Calculated properties

We ran PBE on a neutral silicon-on-germanium antisite defect (site 1 of 2) in ordered Ge₀.₇₅Si₀.₂₅O₂ (space group Cmmm, orthorhombic) (24 atoms per supercell) and found that its calculated widest gap near the Fermi level is 1.867 eV and its calculated gap between filled and empty levels is 1.867 eV.

We ran LDA on sulfur-site iodine in ordered WS₀.₅Te₁.₅ (space group P3m1, trigonal) (1/4 substitution) and found that its calculated widest gap near the Fermi level is 0.434 eV and its calculated gap between filled and empty levels is 0.000 eV.

We ran PBEsol on a neutral oxygen vacancy defect (site 2 of 4) in ordered Mg₀.₅Cd₀.₂₅Zn₀.₂₅O (space group Pmm2, orthorhombic) (32 atoms per supercell) and found that its calculated widest gap near the Fermi level is 1.900 eV and its calculated gap between filled and empty levels is 1.900 eV.

When titanium-site vanadium in TiSi₂O₆ (space group C2, monoclinic) (1/4 substitution) is calculated with PBEsol0 (remark: doubtful), the calculated widest gap near the Fermi level is 3.625 eV.

When 4H-tin(IV) sulfide (space group P6₃mc, hexagonal) is calculated with HSEsol, the calculated widest gap near the Fermi level is 1.831 eV and the calculated gap between filled and empty levels is 1.831 eV. Measurements on it find a band gap of 2.22 eV (4-layer polytype, optical absorption).

When ordered W₀.₅Mo₀.₅S₀.₅Se₁.₅ (space group Cm, monoclinic) is calculated with PBE+D3(BJ), the calculated widest gap near the Fermi level is 0.816 eV and the calculated gap between filled and empty levels is 0.816 eV.

We ran HSE06 on ScAl2Ga3As6 (space group P31m) and found that its calculated widest gap near the Fermi level is 1.686 eV and its calculated gap between filled and empty levels is 1.686 eV.

We ran BLYP on germanium(IV) nitride (space group P31c, trigonal) and found that its calculated widest gap near the Fermi level is 2.303 eV and its calculated gap between filled and empty levels is 2.303 eV.

We ran HSE06@PBE on In4Ga3AlN8 (space group P3m1) and found that its calculated widest gap near the Fermi level is 1.160 eV and its calculated gap between filled and empty levels is 1.160 eV.

When In2AlN3 (space group P3m1) is calculated with HSE06@PBE, the calculated widest gap near the Fermi level is 1.123 eV and the calculated gap between filled and empty levels is 1.123 eV.

When magnesium-site aluminum (site 2 of 3) in ordered Mg₀.₅Zn₀.₅O (space group P3m1, trigonal) (x_Al = 11.1%) is calculated with PBEsol, the calculated widest gap near the Fermi level is 1.072 eV and the calculated gap between filled and empty levels is 0.000 eV. When Mg0.5Zn0.5O (alloy) is measured, the band gap is 4.5 eV (film).

We ran LDA on Tl5RbCl5Br (space group Pmmm) and found that its calculated widest gap near the Fermi level is 1.891 eV and its calculated gap between filled and empty levels is 1.891 eV.

When a neutral selenium-on-sulfur antisite defect (site 4 of 5) in ordered MoS₁.₂₅Se₀.₇₅ (space group Pm, monoclinic) (24 atoms per supercell) is calculated with PBE+D3(BJ), the calculated widest gap near the Fermi level is 0.628 eV and the calculated gap between filled and empty levels is 0.628 eV.

When ε-FeSi (space group P213) is calculated with PBEsol0, the calculated widest gap near the Fermi level is 2.201 eV and the calculated gap between filled and empty levels is 2.201 eV. Experiment gives FeSi (P213) a band gap of 0.04 eV (approximate, correlated semiconductor, low-temperature gap).

We ran r2SCAN on carbon-site boron in CsCNS (space group Pnma, orthorhombic) (1/8 substitution) and found that its calculated widest gap near the Fermi level is 3.812 eV and its calculated gap between filled and empty levels is 0.799 eV.

When indium-site mercury in corundum-type indium sesquioxide (space group R-3c, rhombohedral) (1/12 substitution) is calculated with r2SCAN, the calculated widest gap near the Fermi level is 0.857 eV and the calculated gap between filled and empty levels is 0.000 eV. In the lab, undoped In2O3 (corundum type, R-3c) shows a band gap of 3.0 eV (approximate).

When a neutral zirconium-on-titanium antisite defect (site 1 of 2) in ordered Zr₀.₂₅Ti₀.₇₅O₂ (space group Cmmm, orthorhombic) (24 atoms per supercell) is calculated with HSEsol, the calculated widest gap near the Fermi level is 3.660 eV and the calculated gap between filled and empty levels is 3.660 eV.

We ran HSE06@PBE on a neutral Se vacancy in Cd3SeTe2 (space group I-4m2) (30-atom cell) and found that its calculated widest gap near the Fermi level is 1.776 eV and its calculated gap between filled and empty levels is 1.776 eV.

We ran HSE06 on oxygen-site phosphorus (next to 1 Ga and 3 Sc) in ScInGa₂O₆ (space group P-3m1, trigonal) (1/18 substitution) and found that its calculated widest gap near the Fermi level is 0.862 eV, its calculated gap between filled and empty levels is 0.000 eV, its net spin moment of the cell is 1 μB and its largest spin moment on one atom is 0.354 μB.

When LiP₅ (space group Pna2₁, orthorhombic) is calculated with PBEsol, the calculated widest gap near the Fermi level is 1.178 eV and the calculated gap between filled and empty levels is 1.178 eV.

We ran HSE03 on Th2SiGeO8 (space group I-4m2) and found that its calculated widest gap near the Fermi level is 6.043 eV and its calculated gap between filled and empty levels is 6.043 eV.

When a neutral oxygen vacancy defect (site 3 of 5) in silicon dioxide (space group C2, monoclinic) (24 atoms per supercell) is calculated with PBE, the calculated widest gap near the Fermi level is 4.870 eV and the calculated gap between filled and empty levels is 4.870 eV. As measured, undoped SiO2 (amorphous) has a band gap of 8.9 eV (approximate).

We ran PBEsol on ordered In₀.₃₇₅Al₀.₆₂₅N (space group Pm, monoclinic) and found that its calculated widest gap near the Fermi level is 1.595 eV and its calculated gap between filled and empty levels is 1.595 eV.

When tungsten-site tantalum in ordered W₀.₅Mo₀.₅O₃ (space group Pc, monoclinic) (1/4 substitution) is calculated with revPBE (remark: doubtful: the moment doesn't fit the electron count, so bands are partly filled on this k-mesh), the calculated widest gap near the Fermi level is 1.365 eV and the calculated gap between filled and empty levels is 0.000 eV.

We ran LDA on ordered In₀.₂₅Ga₀.₂₅Al₀.₅N (space group P-42m, tetragonal) and found that its calculated widest gap near the Fermi level is 2.064 eV and its calculated gap between filled and empty levels is 2.064 eV.

We ran HSE06@PBE on a neutral tellurium vacancy defect (site 4 of 4) in ordered W₀.₂₅Mo₀.₇₅Te₂ (space group P-6m2, hexagonal) (36 atoms per supercell) and found that its calculated widest gap near the Fermi level is 0.979 eV, its calculated gap between filled and empty levels is 0.979 eV, its net spin moment of the cell is 2 μB and its largest spin moment on one atom is 0.595 μB.

We ran WC on sodium-site strontium in antifluorite disodium selenide (1/32 substitution) and found that its calculated widest gap near the Fermi level is 1.892 eV and its calculated gap between filled and empty levels is 0.000 eV.

We ran LDA on a neutral carbon-on-cobalt antisite defect in CoC₂N₂S₂ (space group C2/m, monoclinic) (28 atoms per supercell) (remark: doubtful) and found that its calculated widest gap near the Fermi level is 0.279 eV and its calculated gap between filled and empty levels is 0.279 eV. When undoped CoC2N2S2 (C2/m) is measured, the band gap is 3.2 eV (powder, diffuse reflectance).

When a neutral Mg-on-Zn antisite in MgZn3O4 (space group Pm-3m) (32-atom cell) is calculated with PBE, the calculated widest gap near the Fermi level is 1.135 eV and the calculated gap between filled and empty levels is 1.135 eV. Experimentally, Mg0.25Zn0.75O (alloy, wurtzite, P63mc) has a band gap of 3.8 eV (film, 300 K, optical absorption).

When germanium-site gallium in MgCoGeO₄ (space group Imma, orthorhombic) (1/4 substitution) is calculated with PBEsol+U (remark: doubtful), the calculated widest gap near the Fermi level is 1.497 eV.

When Si substituting for B in calcite-type AlBO3 (space group R-3c) (1 in 8) is calculated with HSE06@PBE, the calculated widest gap near the Fermi level is 4.976 eV, the calculated gap between filled and empty levels is 2.307 eV, the net spin moment of the cell is 1 μB and the largest spin moment on one atom is 0.324 μB.

When ordered In₀.₂₅Ga₀.₇₅Se₀.₇₅S₀.₂₅ (space group P3m1, trigonal) is calculated with HSE06, the calculated widest gap near the Fermi level is 1.693 eV and the calculated gap between filled and empty levels is 1.693 eV.